When Hg2 S1 Se1 [#160] is calculated with GGA-PBEsol, the lowest optical phonon at the zone centre (negative if imaginary) is 22.30 cm⁻¹.
We ran GGA-PBE on As2 Ga1 In1 [#156] (-2% biaxial strain in the (10-10) plane) (remark: without LO-TO splitting) and found that its highest zone-center phonon frequency is 244 cm⁻¹.
When C3 Hf2 Ti1 [#164] is calculated with PET-MAD-S 1.6 (machine-learned potential), the volume is 11.8 Å³ per atom.
We ran r2SCAN+rVV10 on Ag2 Mn1 Sn1 [#225] (on the lattice of MnRh2Sn) and found that its net magnetic moment is 1.03 μB per atom.
In experiments on unstrained MgIn (P4/mmm), the volume is 23.03 Å³/atom (diffraction). We ran GGA-PBE on L10 MgIn (+1% biaxial strain in the (110) plane) and found that its volume is 23.9 Å³ per atom.
When C2 Ge1 Si2 Sn1 [#156] (+3.6% biaxial strain in the (0001) plane) is calculated with MS2, the density of states within about 0.2 eV of the Fermi level is 0.066 states/eV per atom.
We ran GGA-PBE on cubic SrTiO3 [Pm-3m] (+2.4% biaxial strain in the (110) plane) and found that its lowest optical phonon at the zone centre (negative if imaginary) is -229.6 cm⁻¹.
Measurements on RbNiF3 (6H, P63/mmc) find a saturation moment per atom of 0.152 μB. When RbNiF3 [P63/mmc] is calculated with GGA-PBE, the net magnetic moment is 0.40 μB per atom.